Computed values

hybrid DFT (HSE06) predicts that orthorhombic SnSi2S6 (Fdd2, No. 43) has a computed energy band gap of 3.35 eV. DFT (r2SCAN) predicts that CaMnP2 (P21/m) has a D_calc of 3.42 g/cc, a crystal binding energy relative to isolated atoms of 3.95 eV per atom and a DOS at EF of 0.05 per eV per atom. DFT (r2SCAN) predicts that tetragonal Li3AlCrN4 (I-4, No. 82) has a computed minimum vertical gap between the valence and conduction bands of 1.99 eV. DFT-PBE predicts that hexagonal Y2Mo3Al (P63/mmc, No. 194) has a net spin moment of 0.00 Bohr magnetons per atom. DFT-PBE predicts that Ag2O (Fd-3m) has a mean atomic volume of 14.9 Å³/atom. In experiments on Ag2O (Pn-3m), the volume is 17.50 Å³/atom (diffraction). r2SCAN+rVV10 predicts that monoclinic Sn3S13 (P21/m, No. 11) has a net spin moment of 0.00 Bohr magnetons per atom. r2SCAN+U+rVV10 predicts that monoclinic VCl2·2H2O (C2/m, No. 12) has a largest site-resolved magnetic moment of 2.24 μB, a magnetization of 0.00 T and an energy gain of the FM state over the most stable alternative spin configuration of -24 meV per magnetic atom. DFT-PBE gives hexagonal Li3Mg2Ga (P63/mmc, No. 194) an E_form of -0.15 eV per atom.